Simulation summary

With r2SCAN+rVV10, we obtain for CuHg₂AlS₄ (space group I4̄2m, No. 121) a volume of 21.6 Å^3/atom.
With HSE06, we obtain for ZnGeAsP (space group I2₁2₁2₁, No. 24) a theoretical direct band gap of 1.68 eV.
Calculations on the (110) surface of Mg4CuIn3 (space group P4/mmm) with r²SCAN yield a surface energy of 0.71 J m⁻².
Calculations on Cu₃AsSe₂S₂ (space group C2, No. 5) with r²SCAN yield a phonon mean free path at 50% cumulative lattice thermal conductivity at 300 K (BTE, r2SCAN) of 93.9 nm and a 4ph share of heat-carrying phonon scattering at T = 300 K in r2SCAN of 11.4 %.
With a photodiode's simulation (drift-diffusion, with HSE06's gap and AMSET on r2SCAN's bands), we obtain for beta-GeSe₂ (space group P2₁/c, No. 14) a bandwidth (BW) as a photodiode of 2.63 GHz, a bandwidth-efficiency product of 2.63 GHz, a photodiode saturation current density of 165.3 A/cm² and a photodiode quantum efficiency (QE) at 213 nm of 100 %.
Calculations on BiSb₃Te₆ (space group R3m, No. 160) (temperature: 300, bands: hse06, doping: 19) with Boltzmann transport at a constant relaxation time (r2SCAN's bands fitted to HSE06's, with spin-orbit coupling) yield an n-type Seebeck coefficient S (10¹⁹ cm⁻³, 300 K, CRTA) of -186 μV/K, a m*_cond (10¹⁹ electrons/cm³, 300 K) of 0.23 m_0, a Nv*K* (n-type, 10¹⁹ cm⁻³, 300 K) of 2.4, a power factor S²σ at optimal electron doping at 300 K for a relaxation time of 10 fs of 4.6 μW/(cm K²), a best-axis power factor S²σ at optimal electron doping at 300 K for a relaxation time of 10 fs of 6.5 μW/(cm K²) and an n-type PF_best/PF_worst at 300 K and the optimal doping for the best axis of 7.1.
With HSE06, we obtain for CsCdP (space group P4/nmm, No. 129) a theoretical direct band gap of 1.16 eV, a theoretical band gap including spin-orbit coupling of 1.09 eV, a density ρ of 5.03 g/cm^3 and an energy above the convex hull of competing phases of -54 meV atom⁻¹.
Calculations on Ba2HoTaO6 (space group I4/m) with HSE06 (remark: without spin-orbit coupling) yield an assured electron DOS mass mde calculated with the HSE06 hybrid functional of 1.83 m_0 and a smallest vertical energy difference, up to 5 eV, between the electron band and the next band near the conduction band edge in HSE06 of 0.00 eV.
With r²SCAN, we obtain for the (100) surface of Mn4RuAl5 (space group P4/m) a surface energy of 1.98 J m⁻².
With HSE06, on the structure from r2SCAN+rVV10, we obtain for Rb2Pd3S4 (space group Fmmm) an electronic contribution to the relative permittivity at the HSE06 level of 5.64.
With Boltzmann equation in r2SCAN, with Na's mass set to 6.9, we obtain for NaHoSe₂ (space group R3̄m, No. 166) (temperature: 300, grain: 20, mass of: Na, mass: 6.9) a direction-averaged κL (20 nm grains, 300 K, r²SCAN phonon BTE, one element's mass changed) of 1.87 W/(m K).
With r²SCAN, we obtain for V₃GaN(131) (space group Cmcm, No. 63) a surface energy of 2.17 J m⁻².
Calculations on LaRhP (space group I4₁md, No. 109) with r²SCAN yield a formation energy of -1.39 eV/atom.
Calculations on Mg₂HgF₆ (space group P4₂/mnm, No. 136) with r²SCAN yield a formation energy of -3.05 eV/atom.
Calculations on YWB₄ (space group Pbam, No. 55) with r2SCAN+rVV10 yield a density ρ of 8.29 g/cm^3, an energy above the convex hull of competing phases of -44 meV atom⁻¹ and an E_coh per atom of 6.97 eV/atom.
With HSE06, we obtain for BaAgP (space group P6₃/mmc, No. 194) a theoretical VBM–CBM gap of 0.75 eV.
With r²SCAN, we obtain for CaSnTeO₆ (space group P312, No. 149) a formation energy of -1.95 eV/atom.
Calculations on CaCu₄Ga (space group P6̄m2, No. 187) with r²SCAN yield a ρ(300 K) of 8.8 μΩ·cm.
Calculations on ScNi₄P₂ (space group P4₂/mnm, No. 136) with r²SCAN yield a ρ(300 K) for 8 nm × 8 nm wire (r2SCAN, SOC-corrected where applicable) of 44.2 μΩ·cm, a r2SCAN Drude scattering time τ of electrons at 300 K, including any SOC correction of 14.6 fs, a r2SCAN Ziman electron-phonon resistivity at 77 K, SOC-corrected where applicable of 5.04 μΩ·cm, a plasma frequency (r2SCAN, with any SOC correction) of 2.75 eV, a phonon-limited TCR at 300 K (r2SCAN, including any SOC correction) of 0.387 % per K and a maximum-to-minimum directional resistivity ratio from r2SCAN with any spin-orbit coupling correction of 1.64.
With r²SCAN, we obtain for Ra₃ZnO₄ (space group R3̄c, No. 167) a shear modulus of 30 GPa and a Young's modulus E of 80 GPa.
Calculations on AsTe₂Se₆ (space group C2/m, No. 12) with isotropic Eliashberg theory in PBEsol yield an isotropic Migdal–Eliashberg critical temperature of 1.0 K.
Calculations on the (2-1-12) surface of ScHfSbO6 (space group P312) with r²SCAN yield a surface energy of 1.20 J m⁻².
With r²SCAN, we obtain for ThSi2-type BaGe₂ a net magnetization of 0.00 μB per atom.
With r²SCAN, we obtain for PbSnTe₂ (space group R3̄m, No. 166) a volume of 33.6 Å^3/atom.
With DD-r2SCANH with spin-orbit coupling, we obtain for NaInGe₂O₆ (space group C2/c, No. 15) a theoretical VBM–CBM gap of 6.04 eV.
Calculations on BiThTe (space group P4/nmm, No. 129) with r2SCAN+rVV10 yield a formation energy of -1.09 eV/atom.
With r2SCAN+U, we obtain for ZnFe(CO₃)₂ (space group R3̄, No. 148) a bulk modulus K of 130 GPa.
In the lab, Cs2NaInCl6 (Fm-3m) shows an optical gap of 4.9 eV (powder, UV-vis absorption). Calculations on elpasolite Cs₂NaInCl₆ with r²SCAN yield a theoretical VBM–CBM gap of 3.73 eV.
As measured, MgCu2 (Fd-3m) has a volume of 14.42 Å³/atom (diffraction). Calculations on MgCu₂ (space group Fd3̄m, No. 227) with r²SCAN yield a volume of 14.0 Å^3/atom.
Calculations on NiTaO₃ (space group P1̄, No. 2) with a learned potential, harmonic, on a structure that the potential relaxed and DFT didn't yield a frequency of the softest zone-centre optic mode with a machine-learning interatomic potential (negative when imaginary) of 84 cm⁻¹, a maximum phonon frequency at Γ from a machine-learned interatomic potential (no NAC) of 774 cm⁻¹, a lowest cell-doubling zone-boundary phonon frequency (MLIP, imaginary modes shown as negative) of 28 cm⁻¹, a wavenumber of the largest imaginary mode from a machine-learned force field (written as negative, 0 if absent) of 0 cm⁻¹, a highest phonon frequency from a machine-learned interatomic potential of 793 cm⁻¹ and an average phonon frequency from a machine-learning interatomic potential of 343 cm⁻¹.
With Meep, on r2SCAN, we obtain for CsHgTl₄ (space group Pmma, No. 51) an image contrast of the mask's dense lines of 95.2 % and a mask ΔBF between two pitches of 18.9 nm.
With the Bethe-Salpeter equation (on r2SCAN's bands, from G0W0's gap), we obtain for BaTi₂O₅ (space group C2, No. 5) a theoretical E_opt (lowest bright exciton, QP gap from G0W0) of 4.35 eV.